In experiments on SrMoO4 (I41/a), the highest zone-centre phonon is 887 cm⁻¹ (powder, Raman). revPBE+D3 predicts that scheelite-type SrMoO₄ (remark: without LO-TO splitting) has a highest Γ-point phonon frequency of 878 cm-1.